First-principles data

PET-MAD-S 1.6 (machine-learned potential) predicts that the barium strontium tungsten sulfide Ba2SrWS6 [C2/m, monoclinic] has a mean atomic volume of 26.7 A^3/atom. MACE-MPA-0 (machine-learned potential) predicts that Co2PdGeSi2 [P4/mmm] (remark: doubtful: it relaxed to a cell whose proportions differ from the given one's by over 8%) has a mean atomic volume of 12.2 A^3/atom. rev-vdW-DF2 gives vanadyl phosphate (VPO5) [P4/nmm, tetragonal] a mean atomic volume of 11.6 A^3/atom. In the lab, VPO5 (Pnma) shows a volume of 11.87 Å³/atom (diffraction). r²SCAN gives PuIr3B2 [P6/mmm] (+1.6% biaxial strain in the (0001) plane) a mean atomic volume of 13.8 A^3/atom. LDA gives Cs2Tl3I2Br3 [C2/m] a mean atomic volume of 39.3 A^3/atom. WC gives molybdenum trioxide (MoO3) [P-42_1m, tetragonal] a mean atomic volume of 14.1 A^3/atom. When MoO3 (Pnma) is measured, the volume is 12.69 Å³/atom (diffraction). GGA-PBEsol predicts that wurtzite gallium phosphide [P6_3mc, hexagonal] (under an applied pressure of 2 GPa) has a mean atomic volume of 19.6 A^3/atom. As measured, GaP (F-43m) at ambient pressure has a volume of 20.24 Å³/atom (diffraction). GGA-PBEsol predicts that Ge2 N2 O1 [Cmc2_1, orthorhombic] (uniaxial [010] strain of -2%) has a mean atomic volume of 13.6 A^3/atom. In the lab, unstrained Ge2 N2 O1 (Cmc21) shows a volume of 13.68 Å³/atom (diffraction).